Measurements on TiPt (Pm-3m) at ambient pressure find a volume of 16.26 Å³/atom (diffraction). Within PET-MAD-S 1.6 (machine-learned potential), B2 TiPt (Pm-3m) (at 9 GPa) is found to have a volume of 15.1 Å³/atom.
InAlSc<sub>2</sub>Y<sub>2</sub>N<sub>6</sub> (#10) was studied in LAK (remark: doubtful: it includes the strain energy of another functional's geometry), where its energy of formation equals -1.36 eV/atom.
Within PET-MAD-S 1.6+D3(BJ) (machine-learned potential), AlSc2N3 (P-3m1) is found to have an elastic constant C44 of 164.7 GPa, a Poisson's ratio (Hill average) of 0.193, a longitudinal speed of sound in a polycrystal of 10.18 km/s, a transverse speed of sound in a polycrystal of 6.280 km/s and an elastic Debye temperature of 953.3 K.
Within PET-OMat-S (machine-learned potential), cubic perovskite NiKF<sub>3</sub> (#221) (uniaxial strain ε = -2.4% along [110]) is found to have a volume of 13.3 Å³/atom.
CdScInO4 (R3m) was studied in PBE, where its lattice constant a equals 3.488 Å, its lattice constant c equals 28.19 Å, its density equals 5.636 g/cm³, its mean distance to the nearest neighbour equals 2.132 Å, its shortest distance from Cd to its first shell of neighbours equals 2.196 Å and its longest distance from Cd to its first shell of neighbours equals 2.203 Å.
Within SevenNet-0 (machine-learned potential), HfSiC2 (P3m1) is found to have a volume of 13.0 Å³/atom.
Within PBE, GaInO<sub>3</sub> (#161) is found to have a density of 6.730 g/cm³, a mean distance to the nearest neighbour of 1.998 Å, a lattice constant a of 5.323 Å, a lattice constant c of 14.03 Å and a mean distance from the O site to its 4 nearest neighbours of 2.129 Å.
FeNbN<sub>2</sub> (#115) was studied in PBEsol (remark: doubtful), where its density of states within about 0.2 eV of the Fermi level equals 0.839 states/eV per atom and its mean Fermi velocity equals 2.544 10⁵ m/s.
FeNiGe (P63/mmc) was studied in LDA (VWN), where its density of states within about 0.2 eV of the Fermi level equals 1.112 states/eV per atom, its spin polarisation near the Fermi level equals -53.87 % and its largest spin moment on one atom equals 2.157 μB.
Ni<sub>3</sub>PdSiGe<sub>3</sub> (#6) (sheared by +2.25% between the [001] and [010] axes) was studied in PBEsol, where its density of states within about 0.2 eV of the Fermi level equals 0.308 states/eV per atom, its energy relative to the unstrained cell equals 1.678 meV/atom and its shear stress equals 1.778 GPa.
Within revPBE, MgHgPb<sub>3</sub>Te<sub>5</sub> (#160) (at 2 gigapascals) (remark: doubtful: so small a gap may close between the k-points) is found to have a calculated band gap of 0.04 eV.
Within PBEsol+D3, orthorhombic ZnSiN<sub>2</sub> ((001) biaxial strain, ε = -0.5%) (remark: doubtful) is found to have a hole mass (harmonic mean over directions) of 1.242 m_e.